Experimentally, Ni3P (I-4) has a formation enthalpy of -192 kJ/mol (give or take 0.021, interpolated from the trend with composition, by direct drop calorimetry). We ran DFT-r2SCAN on tetragonal Ni$_{3}$P and found that its formation energy is -0.44 eV/atom.

When PbCrO(BO$_{3}$) (#62) is calculated with r2SCAN+rVV10, the incompressibility is 92 GPa.

We ran DFT-r2SCAN on Pt$_{2}$Te (#194) and found that its incompressibility is 162 GPa.

We ran DFT-PBEsol on MgCu$_{4}$In(100) (#216) (another termination) and found that its surface energy γ is 1.47 J/m^2.

When La$_{2}$O$_{2}$Te (#139) is calculated with G₀W₀@r2SCAN, the offset of the lowest direct bandgap above the fundamental bandgap in one-shot GW before excitonic corrections is 0.60 eV.

When Sc4In2O (I4/mmm) is calculated with DFT-r2SCAN, the A({001})/A$_{total}$ from the Wulff construction is 36.6 %.

When Tb$_{16}$FeP$_{15}$ (#229) is calculated with DFT-PBEsol (remark: 4f moments left out; the magnetic order is undecided), the max. atomic moment is 2.55 μB, the net magnetization is 0.00 T and the abs((N_↑ − N_↓)/(N_↑ + N_↓)) at E$_{F}$ is 0.00 %.

We ran DFT-r2SCAN on Sc$_{5}$Pt$_{4}$Si$_{6}$ (#71) and found that its formation energy is -1.16 eV/atom.

When Ho$_{2}$Ti$_{2}$O$_{7}$ (#227) is calculated with DFT-r2SCAN (remark: 4f moments left out), the magnetic moment per atom is 0.00 μ_B/atom.

When Bi6VO12 (R-3) is calculated with r2SCAN+rVV10, the volume is 14.4 Å3/atom.

We ran DFT-r2SCAN on ilmenite-type CaSnO$_{3}$(10-17) and found that its surface energy γ is 1.10 J/m^2.

We ran DFT-r2SCAN on Ba2SrIn2O6 (I4/mmm) and found that its formation energy is -2.45 eV/atom.

We ran DFT-HSE06 on WSiO$_{5}$ (#85) and found that its calculated bandgap energy is 4.59 eV.

We ran DFT-r2SCAN on HfAl$_{4}$C$_{4}$ (#164) and found that its incompressibility is 188 GPa.

We ran DFT-r2SCAN on Ca$_{2}$Au$_{3}$Ga$_{5}$(130) (#72) and found that its surface energy γ is 0.91 J/m^2.

When Cu$_{8}$Ag (#139) is calculated with DFT-r2SCAN, the rigidity modulus is 52 GPa and the Young's modulus is 139 GPa.

In experiments on GaTe (C2/m), the band gap is 1.66 eV (layered, 300 K). We ran G₀W₀@r2SCAN on monoclinic GaTe (C2/m) (start: r²SCAN) and found that its minimum direct G0W0 band gap (r2SCAN starting point) is 1.95 eV and its E$_{g}$,dir − E$_{g}$ (G0W0 on r2SCAN) is 0.02 eV.

When LaMg$_{2}$Pd(010) (#63) is calculated with DFT-r2SCAN, the surface energy γ is 0.96 J/m^2.

We ran DFT-r2SCAN on C15 CaPd$_{2}$ and found that its density ρ is 7.45 g/cm^3, its cohesive energy is 4.14 eV/atom and its density of states at the Fermi level is 0.553 per eV per atom.

We ran r2SCAN+rVV10, harmonic on Ba$_{3}$Sr$_{4}$O$_{7}$ (#166) and found that its lowest zone-center optical phonon frequency from r2SCAN (imaginary modes shown as negative) is 41 cm^-1, its r2SCAN wavenumber of the highest optical mode at Γ excluding the non-analytical term is 445 cm^-1, its minimum r2SCAN phonon frequency at cell-doubling zone-boundary points (negative if imaginary) is 23 cm^-1, its r²SCAN minimum phonon frequency (negative if imaginary, otherwise set to 0) is 0 cm^-1, its maximum phonon frequency (r2SCAN) is 450 cm^-1 and its r2SCAN phonon frequency averaged over all modes is 198 cm^-1.

When Zr$_{3}$N$_{2}$(01-12) (#167) is calculated with the study of adsorption in BEEF-vdW (on RPBE's structures), the BEEF-vdW ensemble spread of the O* binding energy is 0.28 eV.

In experiments on Ta2S (Pbcm), the volume is 17.35 Å³/atom (diffraction). We ran r2SCAN+rVV10 on Ta$_{2}$S (#129) (nonmagnetic calculation) and found that its volume is 16.9 Å3/atom.

When HgZnTe$_{2}$ (#122) is calculated with r2SCAN+rVV10, the formation energy is -0.34 eV/atom.

We ran DFT-HSE06 on AgAlTeSe (#9) and found that its calculated bandgap energy is 2.15 eV.